Compound & Space group & Case & Method & Remark & Result & experiment \\
\hline
CdPbSe2 & P3m1, no. 156 & on the lattice of PbCdS2 & PW91 & - & calculated minimum direct band gap 1.265 eV & - \\
ordered Zr0.25Ti0.75Si & Pm, no. 6 & - & PET-OMat-S (machine-learned potential) & without LO-TO splitting & ω_max(Γ) 428 cm⁻¹ & - \\
Sn5MgO6 & Cm, no. 8 & - & SevenNet-l3i5+D3(BJ) (machine-learned potential) & doubtful: the cell is unstable against strain in DFT & K_0 36 GPa & - \\
SnGe2Te3 & P-3m1, no. 164 & +1% biaxial strain in the (0001) plane & PBEsol & - & strain energy 1.419 meV per atom; mean biaxial stress (tension positive) 0.883 GPa & - \\
W2TaSiGe5 & Cm, no. 8 & - & PBEsol & - & calculated density 11.60 g/cm3; ⟨d_NN⟩ 2.671 Å; unit-cell parameter a 12.44 Å; lattice parameter b 4.674 Å; c-axis length 4.724 Å; angle β between the conventional lattice vectors a and c 101.6 degrees & - \\
ordered Sn0.125Si0.875C & R3m, no. 160 & +1% biaxial strain in the (0001) plane & PBE & - & strain along the (0001) plane normal -0.211 % & - \\
Ga2AlAs3 & P3m1 & - & PBE & - & calculated minimum direct band gap 0.947 eV & - \\
BaSrMn2O6 & P-6m2 & - & r2SCAN & not the ground state & conduction-band effective mass 0.95 mₑ & - \\
laitakarite (Bi4Se3) & R-3m & +0.8% biaxial strain in the (0001) plane & PBE+D3(BJ) & - & unit-cell parameter a 4.310 Å; c-axis length 39.13 Å; calculated density 8.489 g/cm3; ⟨d_NN⟩ 2.967 Å; minimum first-shell distance around Bi 2.906 Å; maximum first-shell Bi–neighbour separation r_max 3.416 Å & unstrained Bi4Se3 (laitakarite type, R-3m): a = 4.27, c = 39.97 Å \\
2H-AlAgO2 & - & +1.5% biaxial strain in the (0001) plane & PBE0@PBE & - & calculated bandgap energy 3.6 eV & AlAgO2 (Pna21): optical gap = 2.8 eV (give or take 0.1, at an unstated temperature, by diffuse reflectance, on a powder) \\
CsHClF & Ima2, no. 46 & - & mBJ & - & calculated minimum direct band gap 8.022 eV & - \\
ReMoS4 & P-6m2, no. 187 & at 1.5 GPa & PBE+D3(BJ) & - & unit-cell parameter a 3.119 Å; c-axis length 11.76 Å; calculated density 6.876 g/cm3; ⟨d_NN⟩ 2.394 Å; minimum first-shell distance around Mo 2.393 Å; maximum first-shell Mo–neighbour separation r_max 2.393 Å & - \\